Al1 In1 O3 in P6₃/mmc, No. 194 (lattice fixed to that of LuAlO₃) was studied in GGA-PBE, where its calculated minimum direct energy gap equals 2.120 eV.
Ga2 Ge2 O5 in P3̄m1, No. 164 was studied in r²SCAN, where its calculated minimum direct energy gap equals 1.106 eV.
MgAl₂O₄ spinel (-1.5% biaxial strain parallel to (001), zero out-of-plane strain) was studied in GLLB-SC, where its calculated minimum direct energy gap equals 9.286 eV.
Within HSE06@PBE, Hg1 I4 Na2 in I4̄, No. 82 (+2% biaxial strain parallel to (001)) is found to have a calculated minimum direct energy gap of 3.187 eV.
SnC in P63mc was studied in HSE, where its calculated minimum direct energy gap equals 1.756 eV.
InGa3Se3S in P3m1 was studied in LDA, where its calculated minimum direct energy gap equals 0.540 eV.
In the lab, O2 Ti1 (anatase, I41/amd) shows a smallest direct gap of 3.5 eV. Within r²SCAN, O2 Ti1 in P4₂/nmc, No. 137 is found to have a calculated minimum direct energy gap of 2.868 eV.
Within GW (G₀W₀@PBEsol), InBN2 in P3m1 is found to have a calculated minimum direct energy gap of 0.840 eV.
In experiments on B1 P1 (F-43m), the smallest direct gap is 4.25 eV (film, photo- and electroreflectance). B1 P1 in P6̄m2, No. 187 was studied in r2SCAN+rVV10, where its calculated minimum direct energy gap equals 0.969 eV.
Within HSE06@PBE, Cl1 I1 Rb2 in R3̄m, No. 166 is found to have a calculated minimum direct energy gap of 4.952 eV.
Within LDA, Al1 Ga5 P6 in P3m1, No. 156 (-0.5% biaxial strain parallel to (0001)) is found to have a calculated minimum direct energy gap of 1.253 eV.
Within PBEsol0, Br2 Cl2 Cu1 Ga1 in Cm, No. 8 is found to have a calculated minimum direct energy gap of 2.805 eV.
Ge1 Mg4 N8 Si2 Sn1 in P1, No. 1 was studied in GGA-PBE, where its calculated minimum direct energy gap equals 2.918 eV.
SnSiO4 in P21 (+1% biaxial strain in the (010) plane) was studied in GGA-PBEsol, where its calculated minimum direct energy gap equals 2.560 eV.
Within HSE, Al1 Ga1 In1 N3 in P6₃mc, No. 186 is found to have a calculated minimum direct energy gap of 2.101 eV.
Within HSE, KLaHf2Se6 in P4/mmm (remark: doubtful: the step to a band edge, which was taken from another method's bands, may not hold here) is found to have a calculated minimum direct energy gap of 1.120 eV.
In experiments on SiO2 (P42/mnm), the optical gap is 8.75 eV (single crystal, 290 K, optical absorption threshold). stishovite (SiO₂) in P4₂/mnm, No. 136 was studied in rSCAN, where its calculated minimum direct energy gap equals 6.202 eV.
lanarkite-type Pb₂MoO₅ (+3% [100] uniaxial strain, lateral dimensions fixed) was studied in HSE06@PBE, where its calculated minimum direct energy gap equals 4.244 eV.
Cd3ZnSe4 in P-43m (on the lattice of Cd3ZnS4) was studied in B3LYP, where its calculated minimum direct energy gap equals 2.258 eV.
Ge3 N8 Si3 in Cc, No. 9 (sheared by +3% between the [010] and [001] axes) was studied in GGA-PBE, where its calculated minimum direct energy gap equals 3.587 eV.
Experimentally, WSe2 (P63/mmc) has a smallest direct gap of 1.62 eV (spectroscopic ellipsometry). Within PBEsol0, 2H-WSe₂ is found to have a calculated minimum direct energy gap of 2.879 eV.
Within r²SCAN, Cl6 In1 K3 in Fm3̄m, No. 225 is found to have a calculated minimum direct energy gap of 4.396 eV.
Ge1 S2 in I4̄2d, No. 122 (+3% [110] uniaxial strain, lateral dimensions fixed) was studied in HSE06@PBE, where its calculated minimum direct energy gap equals 3.577 eV.
Within HSE06@PBE, As1 Be1 Na1 in P6₃/mmc, No. 194 is found to have a calculated minimum direct energy gap of 2.032 eV.